Simulation summary

LiBaF$_3$ (barium lithium fluoride) [Pm$\bar{3}$m] by PBE0@PBE => calculated smallest direct gap 9.684 eV [experiment: band gap = 9.8 eV]
InGaS2 [P63mc] by PET-OMAD-S+D3(BJ) (machine-learned potential) => volume 22 Å³ per atom
Mo2GaC MAX phase [P63/mmc], -0.75% biaxial strain in the (0001) plane by PBEsol => density of states within about 0.2 eV of the Fermi level 0.552 states/eV per atom, energy relative to the unstrained cell 0.952 meV/atom, mean in-plane stress, positive in tension -1.537 GPa
Ag$_2$BiPO$_6$ [R3], -1.2% uniaxial strain along [0001] by LDA => lattice constant a 5.281 Å, lattice constant c 14.92 Å, density 7.628 g/cm³, mean distance to the nearest neighbour 1.864 Å, shortest distance from Ag to its first shell of neighbours 2.197 Å, longest distance from Ag to its first shell of neighbours 2.404 Å
ordered In$_{0.5}$Al$_{0.5}$P [P$\bar{4}$m2], +0.5% uniaxial strain along [001] by SevenNet-0 (machine-learned potential) => volume 23 Å³ per atom
W$_3$S$_5$Te, atomically thin sheet by r²SCAN (remark: doubtful) => ionization potential 5.2 eV
WC-type TaC [P-6m2] by LDA => density of states within about 0.2 eV of the Fermi level 0.780 states/eV per atom, mean Fermi velocity 3.859 10⁵ m/s, energy relative to the rocksalt structure 428.6 meV/atom
W$_8$CoCuSi$_2$ [P422] by PBEsol => density of states within about 0.4 eV of the Fermi level 0.587 states/eV per atom, spin polarisation near the Fermi level 0.82 %, largest spin moment on one atom 0.143 μB
PtPdNi$_2$Si$_4$ [Pm] by r2SCAN+rVV10 => density of states within about 0.2 eV of the Fermi level 0.283 states/eV per atom
Y$_2$TaNbO$_8$ [C2], +1% biaxial strain in the (001) plane by PBE (remark: doubtful) => mean electron effective mass 3.49 electron masses
InScO$_3$ [C2/m], on the lattice of InGaO3 by rSCAN => hole mass (harmonic mean over directions) 2.224 m_e
ordered GeSe$_{0.5}$S$_{0.5}$ [Pmc2$_1$], -1.2% biaxial strain in the (001) plane by r²SCAN => calculated smallest direct gap 1.116 eV [experiment: unstrained GeSe0.5S0.5 (alloy, Pnma): smallest direct gap = 1.38 eV (polarised absorption and photoreflectance)]
Ba$_2$SnGeSe$_4$, atomically thin sheet, on the lattice of Ba2SnGeS4 by HSE06@PBE => calculated band gap 0.3 eV
Heusler ScAg$_2$In by PBE => bulk modulus 84 GPa
SrLiMnAs2 [I-4m2] by PBEsol => volume 20 Å³ per atom
NbMoS$_4$ [P2/m] by PBE+D3(BJ) => density of states within about 0.2 eV of the Fermi level 0.509 states/eV per atom
cubic perovskite potassium trifluoromagnesate, -1% biaxial strain in the (110) plane by RPBE => lowest optical phonon at the zone centre (negative if imaginary) 130.3 cm⁻¹
AgCuCoGe [F-43m], at 10 GPa by PBE => calculated band gap 0.0 eV
HAlO2 [Pmmn] by r2SCAN+D3(BJ) (remark: doubtful: it includes the strain energy of another functional's geometry) => energy relative to the Pnma structure 53.24 meV/atom
ordered PbTe$_{0.5}$S$_{0.5}$ [R$\bar{3}$m], +2% uniaxial strain along [11-20] by LDA => volume 29 Å³ per atom
HfSSe, atomically thin sheet by LDA => electron affinity 5.4 eV
AgAlTe$_2$ (silver aluminum ditelluride) [Amm2] by LDA => formation energy -0.1 eV per atom
In2AlP2As [P3m1] by PBE => calculated band gap 0.5 eV
ordered W$_{0.5}$Mo$_{0.5}$O$_3$ [P4/mmm] by SCAN (remark: doubtful: it includes the strain energy of another functional's geometry) => formation energy -2.1 eV per atom
In$_2$Ga$_3$AlSb$_6$ [P3m1] by r²SCAN => volume 31 Å³ per atom
NbW$_3$Se$_8$ [Imm2] by PBE+D3(BJ) => lattice constant a 3.317 Å, lattice constant b 25.32 Å, lattice constant c 5.745 Å, density 8.782 g/cm³, mean distance to the nearest neighbour 2.542 Å, shortest distance from W to its first shell of neighbours 2.532 Å
Al5InN6 [P4/mmm] by HSE06@PBE => calculated band gap 3.5 eV
WNbVSi$_6$ [P2], -1.6% uniaxial strain along [001] by PBE => density of states within about 0.2 eV of the Fermi level 0.390 states/eV per atom, energy relative to the unstrained cell 4.025 meV/atom, uniaxial stress, positive in tension -5.729 GPa
MoRu$_2$Al [Fm$\bar{3}$m], on the lattice of NbRu2Al by PBEsol => density of states within about 0.2 eV of the Fermi level 0.977 states/eV per atom, mean Fermi velocity 2.389 10⁵ m/s, shear modulus (Hill average) 80.34 GPa, Young's modulus (Hill average) 215.5 GPa, elastic constant C11 300.9 GPa, elastic constant C12 189.4 GPa
TiWCo6 [P4/mmm], +0.75% biaxial strain in the (001) plane by EAM (force field) => volume 12 Å³ per atom
Pb$_2$ZnSTe$_2$ [P3m1] by PBE => hole mass (harmonic mean over directions) 0.522 m_e
BP (boron monophosphide), atomically thin sheet by PBE+D3(BJ) => lowest optical phonon at the zone centre (negative if imaginary) 297.7 cm⁻¹